- Al2CoLu (Cmcm, No. 63): PBE ΔHf -0.54 eV per atom
- H3LiPd (Pm-3m, No. 221): r2SCAN ΔHf -0.30 eV per atom
- FMnO3Ta (Pc, No. 7): r2SCAN+U ΔHf -2.96 eV per atom
- BCdRh3 (Pm-3m, No. 221): PBE ΔHf -0.20 eV per atom
- CaNi2Si4Y2 (Cmcm, No. 63): r2SCAN ΔHf -0.77 eV per atom
- CuP3Sr3Zn (R3, No. 146): r2SCAN+rVV10 ΔHf -1.01 eV per atom
- Al3O6V (R-3, No. 148): r2SCAN+U ΔHf -3.16 eV per atom
- SrNd2O4 (Pnma): r2SCAN ΔHf -3.41 eV per atom
- CuMnS2Tl (Cccm, No. 66): r2SCAN ΔHf -0.67 eV per atom
- Ba2GeP2 (P21/c, No. 14): r2SCAN+rVV10 ΔHf -1.07 eV per atom
- Ag2BiSe4Y (R-3m, No. 166): r2SCAN+rVV10 ΔHf -0.86 eV per atom
- Cl6Li2Ru3Zr6 (R-3, No. 148): r2SCAN+rVV10 ΔHf -1.21 eV per atom
- F12LuMnNaSc2 (P1, No. 1): r2SCAN ΔHf -3.86 eV per atom
- C3KO2V4 (R-3m, No. 166): r2SCAN ΔHf -1.18 eV per atom
- NOP (P41, No. 76): r2SCAN ΔHf -1.27 eV per atom [experiment: NOP (alloy, I-42d): formation enthalpy = -371.7 kJ/mol, or -1.284 eV/atom (298 K, high-temperature solution calorimetry in sodium molybdate melt)]
- NNbZr (P4/nmm, No. 129): r2SCAN ΔHf -1.26 eV per atom
- CdOsY6Zn (Immm, No. 71): r2SCAN ΔHf -0.26 eV per atom
- AgCuF6Rb2 (P4/mbm, No. 127): r2SCAN ΔHf -2.23 eV per atom
- Hg3O5Te (P3m1, No. 156): r2SCAN+rVV10 ΔHf -0.57 eV per atom
- MgRu4Sn3 (Im-3m, No. 229): r2SCAN ΔHf -0.16 eV per atom
- Ag2MnTe2 (Ibam, No. 72): PBE ΔHf -0.10 eV per atom
- Br2Si (R-3, No. 148): r2SCAN+D4 ΔHf -0.70 eV per atom
- As2HgO6 (P-31m, No. 162): r2SCANh ΔHf -1.14 eV per atom
- Rh10Pt2As3 (Cmmm): r2SCAN ΔHf -0.25 eV per atom